Simulation summary

normal spinel SnMg₂O₄ (Fd3̄m) by PBE => calculated band gap E_g 2.0 eV
ordered CdBiS₂I₀.₅Br₀.₅ (Cm), +1.2% biaxial strain in the (001) plane by HSE06@PBE => calculated band gap E_g 2.5 eV
ZrTiSe4 (P2/m), +1.5% biaxial strain in the (100) plane by LDA => calculated band gap E_g 0.0 eV
alpha-quartz SiO₂ (P3₁21) by HSE06@PBE => calculated band gap E_g 7.5 eV [observed: band gap = 9.0 eV (quartz, approximate)]
cassiterite (SnO₂), +3% uniaxial strain along [001], other dimensions held by LDA => calculated band gap E_g 0.7 eV [observed: unstrained SnO2 (tetragonal, P42/mnm): band gap = 3.6 eV]
ordered InGa₀.₅Al₀.₅S₃ (R3), R3 order with 50% unlike pairs by HSE06+D3(BJ)-ATM => calculated band gap E_g 2.0 eV
AlGaNP (P3m1), -3% biaxial strain in the (0001) plane by r²SCAN => calculated band gap E_g 0.0 eV
LiSb2 (Pa-3) by revTPSS => calculated band gap E_g 0.0 eV
Al₂GaN₃ (C222), +1% biaxial strain in the (100) plane by r²SCAN => calculated band gap E_g 3.7 eV [observed: Al2GaN3 (alloy, P63mc): band gap = 4.87 eV (film, optical transmittance and reflectance)]
TaVO5 (I4mm), on the lattice of TaNbO5 by HSE06 => calculated band gap E_g 1.2 eV
GeS₂ (Ibam) by PBEsol0 => calculated band gap E_g 3.6 eV [observed: GeS2 (phase not stated): band gap = 3.4 eV]
PbNi₂Co₂Ge (P3m1), at 5 GPa by PBEsol => calculated band gap E_g 0.0 eV